| Compound | Symmetry | Case | Method | V/N [A^3/atom] | experimental value |
|---|---|---|---|---|---|
| Sn2SiGe5 | Cm | - | PET-OMat-S (machine-learned potential) | 26.3 | - |
| orthorhombic ordered Ti$_{0.5}$Zr$_{0.5}$Ni | Amm2 | - | SevenNet-l3i5 (machine-learned potential) | 15.4 | - |
| tetragonal La$_{2}$Ni$_{2}$AlSi | P4mm | - | AM05 | 20.1 | - |
| monoclinic Sc$_{4}$TiO$_{8}$ | C2/m | -1.5% (010) biaxial strain | HSE06 | 11.9 | - |
| trigonal Y$_{2}$Pt$_{3}$RhAl$_{2}$ | P3m1 | - | LDA | 17.7 | - |
| rhombohedral Cd$_{3}$SnS$_{3}$Se | R3m | - | r²SCAN | 22.0 | - |
| orthorhombic ordered Si$_{0.5}$Sn$_{0.5}$ | Fmmm | +0.8% (010) biaxial strain | r²SCAN | 28.8 | - |
| cubic CaSiO$_{3}$ perovskite | Pm-3m | +4.5% (110) biaxial strain | CHGNet 0.3.0+D3(BJ) (machine-learned potential) | 9.8 | unstrained CaSiO3 (P-1): volume = 13.36 Å³/atom (diffraction) |
| Be4IrGa | F-43m | - | AM05 | 9.4 | - |
| trigonal CuGaSe$_{2}$ | P3m1 | - | PBEsol | 21.7 | CuGaSe2 (I-42d): volume = 21.76 Å³/atom (293 K, diffraction) |
| orthorhombic ordered Zr$_{0.5}$Ti$_{1.5}$N | Imma | under 4 GPa | r²SCAN | 13.0 | - |
| trigonal ordered Si$_{0.4375}$Ge$_{0.5625}$ | P3m1 | - | Tersoff (force field) | 21.4 | - |
| orthorhombic W$_{2}$RhNi | Pmm2 | - | HSE06 | 13.8 | - |
| NiPd3Si8 | Pm-3m | - | LDA | 14.9 | - |
| SrAg | R-3m | - | vdW-DF3-opt2 | 35.4 | SrAg (Pnma): volume = 31.59 Å³/atom (diffraction) |
| orthorhombic BaSi$_{6}$N$_{8}$O | Imm2 | - | PET-MAD-S 1.6 (machine-learned potential) | 11.9 | - |